Simulation summary

Formula & Space group & System & Functional & Remark & Result & lab value \\
\hline
Pt₂AgCu₅ & Cmmm, No. 65 & +1.5% equibiaxial strain in (010) & DFT-PBEsol & - & strain energy Es 2.454 meV atom⁻¹; mean in-plane stress σ∥ (positive = tensile) 2.173 GPa & - \\
PdTeSe & P3m1 & +3% biaxial strain in the (0001) plane & rSCAN & - & calculated band gap Eg 0.0 eV & - \\
Sr5Cr2SbO10 & I4/mmm & - & DFT (r2SCAN) & - & net spin moment 0.0 Bohr magnetons per atom & - \\
ZrVP & Pnma, No. 62 & -1.5% equibiaxial strain in (100) & SevenNet-l3i5 (machine-learned potential) & - & cell volume per atom 15 Å^3/atom & unstrained ZrVP (Pnma): volume 15.39 Å³/atom (diffraction) \\
ordered Cd₀.₅Zn₀.₅S₀.₅Se₀.₅ & P3m1, No. 156 & external pressure of 2 GPa & Stillinger-Weber (force field) & - & cell volume per atom 23 Å^3/atom & - \\
SnSi2C3 & Cm & +0.75% biaxial strain in the (001) plane & DFT (r2SCAN) & - & directionally averaged hole effective mass (harmonic mean) 0.434 mₑ & - \\
Ti₂TaMo₃ & Cmmm, No. 65 & -1% equibiaxial strain in (001) & DFT-PBEsol & - & cell volume per atom 16 Å^3/atom & - \\
WMoSe4 & P-6m2 & - & rev-vdW-DF2 & - & bulk modulus 50 GPa & - \\
ordered WS₁.₅Te₀.₅ & P-6m2, No. 187 & P3m1 configuration, 15% heteroatomic pairs & vdW-DF-cx & doubtful: it includes the strain energy of another functional's geometry & energy measured from that of the P3m1 ordering with an unlike-pair fraction of 20% 5.951 meV atom⁻¹ & - \\
HfZr₃CN₃ & R3m, No. 160 & +1% strain applied along the [1-100] axis & DFT (r2SCAN) & - & mean density of states in a window of roughly ±0.2 eV centred on EF 0.301 states/eV per atom; strain energy Es 1.448 meV atom⁻¹; uniaxial stress (tension positive) 3.874 GPa & - \\
B2 MgSc & - & - & DFT-PBE & - & elastic-constant Debye temperature TD 400.5 K & - \\
hexagonal MoP & - & -0.8% equibiaxial strain in (0001) & WC & - & mean density of states in a window of roughly ±0.2 eV centred on EF 0.371 states/eV per atom; ⟨vF⟩ 6.467 10⁵ m/s; strain energy Es 2.052 meV atom⁻¹; mean in-plane stress σ∥ (positive = tensile) -3.136 GPa & - \\
AgNbO₃ & P4/mbm, No. 127 & -1% equibiaxial strain in (001) & DFT-PBEsol & - & out-of-plane strain ε⊥ for the (001) orientation 0.482 % & - \\
ordered Si₀.₅Ge₀.₅ & R3m, No. 160 & +0.5% equibiaxial strain in (0001) & PET-MAD-S 1.6 (machine-learned potential) & without LO-TO splitting & maximum zone-center phonon frequency (no LO-TO splitting) 457 cm⁻¹ & Si0.5Ge0.5 (diamond-type random alloy, Fd-3m): highest zone-centre phonon 490 cm⁻¹ (film, 300 K, Raman scattering) \\
Cs₂RuCl₆ & Fm-3m, No. 225 & -0.75% strain applied along the [001] axis & DFT-PBEsol & - & ρ 3.758 g/cm^3; ⟨dNN⟩ 2.599 Å; shortest Cs–neighbor distance in the first coordination shell 3.564 Å; maximum first-shell Cs–neighbour separation r_max 3.581 Å; strain averaged over the two transverse directions 0.250 % & - \\
ordered Cd₀.₆₂₅Hg₀.₃₇₅Te & Pm, No. 6 & +3% equibiaxial strain in (010) & PET-OMAD-S (machine-learned potential) & - & strain energy Es 11.32 meV atom⁻¹; mean in-plane stress σ∥ (positive = tensile) 1.780 GPa & - \\